Simulation summary

When FeMoSi2(100) [#4] (thickness t = 9.3 Å) is calculated with PBEsol, the density of states N(E) averaged over approximately EF ± 0.2 eV is 0.842 states/eV per atom, the spin polarisation near the Fermi level is 0.18 % and the largest atomic spin magnetic moment is 1.494 μB.
When NiFe [#5] is calculated with optB86b-vdW, the density of states N(E) averaged over approximately EF ± 0.4 eV is 1.052 states/eV per atom, the spin polarisation near the Fermi level is -40.85 % and the largest atomic spin magnetic moment is 2.542 μB. Experiment gives NiFe (alloy, Fm-3m) an ordered moment of 2.6 μB (for Fe, neutron diffuse scattering).
We ran r2SCAN on the neutral point defect v_V (site 2 of 2) in HfTiV2O8 [#35] (supercell of 24 atoms) and found that its density of states N(E) averaged over approximately EF ± 0.4 eV is 0.082 states/eV per atom, its spin polarisation near the Fermi level is -38.16 %, its total magnetic moment per cell is 0.944 μB and its largest atomic spin magnetic moment is 0.345 μB.
We ran LDA on the neutral point defect Hf_Ti in Hf2AlTiC4 [#47] (supercell of 32 atoms) and found that its mean outward NN displacement Δr around the defect is 0.058 Å and its largest host-atom relaxation distance is 0.065 Å.